Calculated properties

Within RS-DDH, SrKP [F$\bar{4}$3m] is found to have a computed min. direct gap of 2.535 eV. Ba$_{4}$Sb$_{2}$O [I4mm] was studied in PBEsol, where its computed min. direct gap equals 0.539 eV. Within HSE06+D3(BJ), Hf$_{3}$S$_{3}$SeTe$_{2}$ [P31m] ([11$\bar{2}$0]–[0001] shear strain: +2.25%) is found to have a computed min. direct gap of 1.566 eV, an E(ε) − E(0) of 0.603 meV per atom and a shearing stress of 0.345 GPa. AuCuBa$_{2}$O$_{4}$ [C2/m] was studied in CAM-B3LYP, where its computed min. direct gap equals 5.949 eV, its Voigt–Reuss–Hill shear modulus equals 29.43 GPa, its E$_{Hill}$ equals 78.83 GPa, its Hill-averaged Poisson ratio equals 0.339, its aggregate compressional wave velocity V$_{P}$ equals 4.130 km/s and its transverse elastic wave velocity in the polycrystal equals 2.038 km/s. Within DD-r²SCANH, AlSc$_{2}$F$_{9}$ [P$\bar{3}$m1] ((0001)-plane biaxial strain: -2.4%, cell clamped out of plane) is found to have a computed min. direct gap of 13.79 eV. InMn$_{2}$AgTe$_{4}$ [I$\bar{4}$2m] (-0.75% biaxial strain parallel to (001)) was studied in MS0, where its computed min. direct gap equals 1.449 eV. Within LAK, Ga$_{2}$In$_{2}$S$_{5}$Se [C2] (-1.5% strain applied along the [100] axis) is found to have a computed min. direct gap of 1.226 eV. Within r2SCAN, MgMoN2 [P63/mmc] (at 6 GPa) is found to have a computed min. direct gap of 1.781 eV. Within HSE06, Al$_{2}$In$_{3}$P$_{4}$Sb [Imm2] (at the lattice parameters of In$_{3}$Al$_{2}$P$_{4}$As) is found to have a computed min. direct gap of 1.381 eV. CuBa$_{4}$NaC$_{2}$O$_{10}$ [I$\bar{4}$2m] (at 12 GPa) was studied in LDA, where its computed min. direct gap equals 1.857 eV. GaB2P3 [P3m1] was studied in HSE06, where its computed min. direct gap equals 2.019 eV. Within HISS+SOC, thoreaulite (Ta$_{2}$SnO$_{6}$) is found to have a computed min. direct gap of 3.406 eV. Within DD-RSH-CAM, K4H2ClBr [P2/m] (-3% biaxial strain in the (001) plane) is found to have a computed min. direct gap of 6.742 eV. Within DD-RSH-CAM, AgCNS [Pnnm] is found to have a computed min. direct gap of 4.965 eV. Within PBEsol, SnLa$_{2}$MgO$_{6}$ [R$\bar{3}$] is found to have a computed min. direct gap of 4.316 eV. In experiments on GaS (P63/mmc), the smallest direct gap is 3.05 eV. Within revPBE0, GaS [R3m] is found to have a computed min. direct gap of 3.507 eV. Within r²SCAN+rVV10, Ba$_{3}$Sb$_{2}$S$_{4}$Te$_{2}$ [R$\bar{3}$m] is found to have a computed min. direct gap of 0.709 eV. Cd$_{4}$SnSe$_{5}$ [I$\bar{4}$] was studied in AM05, where its computed min. direct gap equals 1.463 eV. Within MN12-SX, Li$_{6}$S$_{2}$Se [I4/mmm] (+1.5% biaxial strain parallel to (001)) is found to have a computed min. direct gap of 4.203 eV. Within HISS, NaBaAgSnSe4 [I-4] is found to have a computed min. direct gap of 2.626 eV and a hole effective mass m$_{h}$* harmonically averaged over directions of 0.759 mₑ. Within r²SCAN+D3(BJ)-ATM+SOC, ZnTeO$_{4}$ [P2/c] (+1.2% biaxial strain parallel to (010)) is found to have a computed min. direct gap of 1.735 eV. LiCd2AlO4 [I-42m] was studied in HSE06, where its computed min. direct gap equals 2.958 eV. TaTlBa$_{2}$O$_{6}$ [Fm$\bar{3}$m] (-1.6% strain applied along the [001] axis) was studied in r²SCANh, where its computed min. direct gap equals 4.105 eV, its E(ε) − E(0) equals 2.442 meV per atom and its uniaxial tensile stress (negative in compression) equals -3.061 GPa. Within WC, half-Heusler IrNbGe (-3% strain applied along the [111] axis) is found to have a computed min. direct gap of 0.981 eV. In experiments on MgSe (F-43m), the band gap is 4.05 eV (zinc blende, 300 K). zinc-blende MgSe [F$\bar{4}$3m] was studied in r²SCANh, where its computed min. direct gap equals 3.880 eV. In experiments on InAs (wurtzite, P63mc), the band gap is 0.48 eV (nanostructure, 10 K, polarized photocurrent spectroscopy). wurtzite InAs was studied in HSE06, where its computed min. direct gap equals 0.441 eV. LiCsTeO$_{4}$ [F$\bar{4}$3m] was studied in r²SCANh, where its computed min. direct gap equals 4.593 eV. Within SCAN0, Mg$_{3}$BN$_{3}$ [P6$_{3}$/mmc] (at 4 GPa) is found to have a computed min. direct gap of 3.554 eV. As measured, CdSe (F-43m) has a band gap of 1.7 eV (sphalerite, 300 K, direct). Within WC, zinc-blende CdSe [F$\bar{4}$3m] is found to have a computed min. direct gap of 0.420 eV. Experiment gives Ga4InN5 (alloy, P63mc) a band gap of 2.58 eV (film, 51 nm, band-edge photoluminescence peak). Within PBEsol, Ga$_{4}$InN$_{5}$ [I$\bar{4}$m2] is found to have a computed min. direct gap of 0.977 eV. Within evGW@r²SCAN, Hg$_{2}$MgSe$_{3}$ [Cmc2$_{1}$] is found to have a computed min. direct gap of 1.107 eV. Al$_{2}$InScN$_{4}$ [I$\bar{4}$] was studied in DD-r²SCANH, where its computed min. direct gap equals 4.401 eV.